DFT-PBE run on orthorhombic CaHfO3 (space group Cmcm) finished: volume per atom = 13 A^3/atom
DFT-r2SCAN run on cubic Ca3NNi (space group Pm-3m) finished: volume per atom = 22 A^3/atom
r2SCAN+rVV10 run on orthorhombic BiRbSr (space group Pnma) finished: volume per atom = 43 A^3/atom
DFT-HSE06 run on tetragonal GeMgN2 (space group I-42d) finished: volume per atom = 12 A^3/atom
DFT-r2SCAN run on PrB6 (space group Pm-3m) finished: volume per atom = 10 A^3/atom; vs experimental value: volume = 10.00 Å³/atom (diffraction)
r2SCAN+rVV10 run on orthorhombic Cs2P3 (space group Fmmm) finished: volume per atom = 35 A^3/atom; vs experimental value: volume = 35.29 Å³/atom (diffraction)
r2SCAN+rVV10 run on tetragonal As4PdSi3 (space group I-42m) finished: volume per atom = 21 A^3/atom
DFT-r2SCAN run on rhombohedral C4N3Tl (space group R-3c) finished: volume per atom = 17 A^3/atom
r2SCAN+U run on Ni3FeO4 (space group Fmmm) finished: volume per atom = 9 A^3/atom
DFT-r2SCAN run on Nb3Re3Si2B (space group P-6) finished: volume per atom = 14 A^3/atom
DFT-r2SCAN run on monoclinic GeI6K2Pb (space group Pc) finished: volume per atom = 43 A^3/atom
DFT-r2SCAN run on triclinic NaO6VW (space group P-1) finished: volume per atom = 13 A^3/atom
LAK run on LiSnP (space group P63mc) finished: volume per atom = 25 A^3/atom
r2SCAN+rVV10 run on YAgBi2 (space group P4/nmm) finished: volume per atom = 26 A^3/atom
DFT-r2SCAN run on orthorhombic O2Se (space group Ama2) finished: volume per atom = 15 A^3/atom; vs experimental value: O2Se (P42/mbc): volume = 14.75 Å³/atom (286 K, diffraction)
DFT-r2SCAN run on K7Li4Ca4Ag4 (space group I4/mmm) finished: volume per atom = 41 A^3/atom
r2SCAN+D4 run on monoclinic HfNbS6 (space group Pm) finished: volume per atom = 20 A^3/atom
DFT-HSE06 run on triclinic Hg2O8Te2W (space group P-1) finished: volume per atom = 20 A^3/atom
DFT-r2SCAN run on monoclinic BGa3O6 (space group Cm) finished: volume per atom = 12 A^3/atom
DFT-r2SCAN run on hexagonal B4ReTc (space group P-6m2) finished: volume per atom = 9 A^3/atom
r2SCAN+D4 run on monoclinic Bi2BrI (space group C2/m) finished: volume per atom = 39 A^3/atom
DFT-r2SCAN run on rhombohedral Pd3Se8 (space group R-3) finished: volume per atom = 22 A^3/atom
DFT-r2SCAN run on monoclinic CsF6LuRb2 (space group Pc) finished: volume per atom = 21 A^3/atom
DFT-PBEsol run on tetragonal Ir3Li7Lu2 (space group P4/mmm) finished: volume per atom = 18 A^3/atom